compound, symmetry, system, functional, result, measured
L11 PtCu, "R-3m, rhombohedral", -, DFT-PBE, electronic density of states near the Fermi level (within about 0.2 eV) 0.432 states/eV per atom; mean Fermi velocity ⟨vF⟩ 7.294 10⁵ m/s, -
Heusler MnNi2Ge, "Fm-3m, cubic", -1.5% [001] uniaxial strain, DFT-PBEsol, electronic density of states near the Fermi level (within about 0.2 eV) 0.661 states/eV per atom; mean Fermi velocity ⟨vF⟩ 4.010 10⁵ m/s; spin polarization near the Fermi level -25.38 %; largest on-site spin moment 3.244 μ_B; strain energy per atom 0.030 meV atom⁻¹; tension-positive uniaxial stress -0.057 GPa, -
Cr1 S4 Ta1, "Cmmm, orthorhombic", +1.5% [010] uniaxial strain, DFT-PBE, electronic density of states near the Fermi level (within about 0.2 eV) 0.381 states/eV per atom; spin polarization near the Fermi level 53.41 %; largest on-site spin moment 2.327 μ_B, -
Co3 Pd2 Ru1 Si3, "Amm2, orthorhombic", -, DFT (LDA), electronic density of states near the Fermi level (within about 0.2 eV) 0.997 states/eV per atom; spin polarization near the Fermi level -11.33 %; largest on-site spin moment 0.294 μ_B, -
P1 Pb1 Sb1 Zn2, "P4mm, tetragonal", under 4 GPa pressure, DFT-r2SCAN, electronic density of states near the Fermi level (within about 0.2 eV) 0.394 states/eV per atom, -
Ga2 Zr3, "P4/mbm, tetragonal", strained +4.5% in shear between [100] and [001], DFT-PBE, electronic density of states near the Fermi level (within about 0.2 eV) 1.101 states/eV per atom, -
Al2 C1 N1 Zr4, "P-3m1, trigonal", "(0001) biaxial strain, ε = +2.4%", revPBE, electronic density of states near the Fermi level (within about 0.2 eV) 0.317 states/eV per atom, -
Cl2 Cu1 O2 Pb2, "I4/mmm, tetragonal", -, rev-vdW-DF2, electronic density of states near the Fermi level (within about 0.2 eV) 0.146 states/eV per atom, -
Mo3 P4 V1, "Pmm2, orthorhombic", +1% [001] uniaxial strain, LAK, electronic density of states near the Fermi level (within about 0.2 eV) 0.522 states/eV per atom, -
B1 C1 Ta4, "I422, tetragonal", strained +6.75% in shear between [001] and [100], DFT-r2SCAN, electronic density of states near the Fermi level (within about 0.2 eV) 0.460 states/eV per atom; strain energy per atom 30.87 meV atom⁻¹; shear stress τ 11.12 GPa, -
trichromium silicide, "Pm-3n, cubic", under 8 GPa pressure, SCAN, electronic density of states near the Fermi level (within about 0.2 eV) 0.613 states/eV per atom, -
Bh CoPt, "P-6m2, hexagonal", -, DFT-PBEsol, electronic density of states near the Fermi level (within about 0.2 eV) 0.973 states/eV per atom; mean Fermi velocity ⟨vF⟩ 3.743 10⁵ m/s; spin polarization near the Fermi level -62.67 %; largest on-site spin moment 1.915 μ_B, "CoPt (P4/mmm): ordered moment = 1.7 μB (for Co, on a powder)"